[hybrid DFT (HSE06)] barium gadolinium selenide (BaGd2Se3) in P-3m1, in the BaLa2Se3 lattice: total magnetic moment per atom = 2.46 Bohr magnetons per atom
[DFT-PBEsol] intermetallic W5Ta4Co in P4/mmm, in the Nb5Ta4Co lattice: total magnetic moment per atom = 0.17 Bohr magnetons per atom
[DFT-PBEsol] intermetallic Ce2PdIn8 in P4/mmm, at a pressure of 1 GPa: total magnetic moment per atom = 0.10 Bohr magnetons per atom
[SCAN] intermetallic TaZr3Co4 in Pmmm: total magnetic moment per atom = 0.61 Bohr magnetons per atom
[DFT-PBEsol] Hf2FePb in Cmcm: total magnetic moment per atom = 0.17 Bohr magnetons per atom
[DFT-PBEsol] FeCo2PtN in P4/mmm, at 6 GPa: total magnetic moment per atom = 1.17 Bohr magnetons per atom
[r²SCAN-L] intermetallic MnFe2PdNi2 in P4mm: total magnetic moment per atom = 1.86 Bohr magnetons per atom
[SCAN] manganese cobalt boride (MnCoB2) in Pmc2_1, at a pressure of 6 GPa: total magnetic moment per atom = 0.56 Bohr magnetons per atom; vs measured: Co0.5Mn0.5B (alloy, Pnma) at ambient pressure: saturation moment per atom = 0.4245 μB (VSM)
[hybrid DFT (HSE06)] intermetallic Cu2RhCo4Ni in P4/mmm: total magnetic moment per atom = 1.20 Bohr magnetons per atom
[hybrid DFT (HSE06)] intermetallic ZrPt5Co2 in I4/mmm, FM: total magnetic moment per atom = 0.67 Bohr magnetons per atom
[DFT (r2SCAN)] strontium cobalt oxide (SrCo2O3) in Cmmm, +1.12% shear, axes [001] and [010] (remark: doubtful): total magnetic moment per atom = 0.45 Bohr magnetons per atom
[rMS-RPBEl] platinum nickel germanide (PtNi6Ge) in P-6m2, FM: total magnetic moment per atom = 0.38 Bohr magnetons per atom